Computed values

Measurements on C6H7FO3 (P1) at ambient pressure find a volume of 8.39 Å³/atom (150 K, diffraction).
Task: estimate the rVV10 result for C6H7FO3 in P1 (under an applied pressure of 1 GPa).
Answer: cell volume per atom 7.7 Å³/atom

Task: estimate the r²SCAN result for NaLaTi2O6 in P4/mmm (under an applied pressure of 5 GPa).
Answer: cell volume per atom 11.4 Å³/atom